Computed values

In₂CeAs₂ in P-3m1 / PBE (remark: doubtful) / lattice parameter c 6.483 angstrom
InGaAs2 in P3m1, -2% biaxial strain in the (10-10) plane / PBE / lattice parameter c 6.807 angstrom / ρ 5.343 g/cm^3 / mean nearest-neighbor separation 2.514 angstrom / shortest bond length from In to its first coordination sphere 2.604 angstrom / first-shell In bond distance (max.) 2.642 angstrom / strain perpendicular to the (10-10) plane 1.405 %
Mo2Ni3P in P63/mmc, -2.25% biaxial strain in the (10-10) plane / PBEsol / lattice parameter c 7.151 angstrom / ρ 9.728 g/cm^3 / mean nearest-neighbor separation 2.369 angstrom / shortest bond length from P to its first coordination sphere 2.242 angstrom / first-shell P bond distance (max.) 2.267 angstrom / strain perpendicular to the (10-10) plane 1.969 %; vs measured: unstrained Mo2Ni3P (MgZn2 type, P63/mmc): a = 4.688, c = 7.601 Å (X-ray diffraction), density = 9.15 g/cm³ (X-ray density, X-ray diffraction)
ZrTaN2 in P-6m2, -1.5% uniaxial strain along [11-20] / PBE / lattice parameter c 5.601 angstrom / ρ 11.07 g/cm^3 / mean nearest-neighbor separation 2.222 angstrom / shortest bond length from Zr to its first coordination sphere 2.289 angstrom / first-shell Zr bond distance (max.) 2.301 angstrom / mean strain normal to the load axis 0.356 %
SnC in P63/mmc / PBE+D3(BJ) (remark: doubtful) / lattice parameter c 8.047 angstrom
KAu5 in P6/mmm / PBEsol (remark: doubtful) / lattice parameter c 4.467 angstrom; vs measured: a = 5.663, c = 4.483 Å (diffraction)
trigonal Se in P3221 / r2SCAN+D3(BJ) / lattice parameter c 5.021 angstrom / ρ 4.855 g/cm^3 / mean nearest-neighbor separation 2.384 angstrom / shortest bond length from Se to its first coordination sphere 2.384 angstrom / first-shell Se bond distance (max.) 2.384 angstrom; vs measured: a = 4.36, c = 4.95 Å (298 K, crystalline), density = 4.81 g/cm³ (gray (metallic), hexagonal, 293 K)
Bi₂Mn₂O₃Se₂ in I4/mmm, +1% uniaxial strain parallel to [100] / PBE (remark: not the ground state) / lattice parameter c 19.33 angstrom / ρ 7.740 g/cm^3 / mean nearest-neighbor separation 2.329 angstrom / shortest bond length from Bi to its first coordination sphere 2.360 angstrom / first-shell Bi bond distance (max.) 2.373 angstrom / mean strain normal to the load axis -0.374 %
La₂SSe₂ in P-6m2, under biaxial strain of -1.5% in the (10-10) plane / PBE / lattice parameter c 9.296 angstrom / ρ 4.491 g/cm^3 / mean nearest-neighbor separation 2.900 angstrom / shortest bond length from La to its first coordination sphere 2.676 angstrom / first-shell La bond distance (max.) 3.163 angstrom / strain perpendicular to the (10-10) plane 1.548 %
SmAsO4 in I41/a, -1.2% uniaxial strain along [100] / PBEsol / lattice parameter c 11.34 angstrom / ρ 6.568 g/cm^3 / mean nearest-neighbor separation 1.832 angstrom / shortest bond length from O to its first coordination sphere 1.718 angstrom / first-shell O bond distance (max.) 1.722 angstrom / mean strain normal to the load axis 0.491 %
WMo₂ReS₈ in P-6m2, +1% uniaxial strain parallel to [11-20] / PBE+D3(BJ) / lattice parameter c 23.95 angstrom / ρ 6.559 g/cm^3 / mean nearest-neighbor separation 2.397 angstrom / shortest bond length from Re to its first coordination sphere 2.390 angstrom / first-shell Re bond distance (max.) 2.395 angstrom / mean strain normal to the load axis -0.175 %
CdAl2SnO6 in P-3m1, +0.75% biaxial strain in the (0001) plane / r2SCAN+D3(BJ) (remark: doubtful: two programs disagree under rev-vdW-DF2) / lattice parameter c 13.13 angstrom
Li₈PbO₆ (octalithium plumbate) in R-3, under biaxial strain of -3% in the (11-20) plane / PBEsol / lattice parameter c 15.18 angstrom / ρ 4.466 g/cm^3 / mean nearest-neighbor separation 1.909 angstrom / shortest bond length from O to its first coordination sphere 1.835 angstrom / first-shell O bond distance (max.) 2.226 angstrom / strain perpendicular to the (11-20) plane 2.474 %; vs measured: unstrained Li8PbO6 (R-3): a = 5.543, c = 15.63 Å (diffraction)
LuAlO₃ (LuAP) in P6₃/mmc, under biaxial strain of -0.5% in the (10-10) plane / r2SCAN / lattice parameter c 11.43 angstrom / ρ 7.356 g/cm^3 / mean nearest-neighbor separation 1.919 angstrom / shortest bond length from Al to its first coordination sphere 1.813 angstrom / first-shell Al bond distance (max.) 1.956 angstrom / strain perpendicular to the (10-10) plane 0.505 %; vs measured: unstrained LuAlO3 (P63/mmc): a = 3.614, c = 10.5 Å; unstrained LuAlO3 (perovskite, Pnma): density = 8.34 g/cm³ (single crystal)
MnO (manganese monoxide) in R-3m, -2% uniaxial strain parallel to [11-20] / PBEsol / lattice parameter c 7.338 angstrom / ρ 5.690 g/cm^3 / mean nearest-neighbor separation 2.168 angstrom / shortest bond length from Mn to its first coordination sphere 2.168 angstrom / first-shell Mn bond distance (max.) 2.205 angstrom / mean strain normal to the load axis 0.770 %; vs measured: unstrained MnO (Fm-3m): density = 5.45 g/cm³ (298 K); unstrained MnO (R-3m): a = 3.15, c = 7.592 Å (2 K, neutron powder diffraction)
NaAlTe₂ in I4/mcm, +4.5% uniaxial strain parallel to [100] / PBEsol / lattice parameter c 6.765 angstrom / ρ 4.504 g/cm^3 / mean nearest-neighbor separation 2.817 angstrom / shortest bond length from Te to its first coordination sphere 2.647 angstrom / first-shell Te bond distance (max.) 2.647 angstrom; vs measured: unstrained NaAlTe2 (I4/mcm): c = 6.71 Å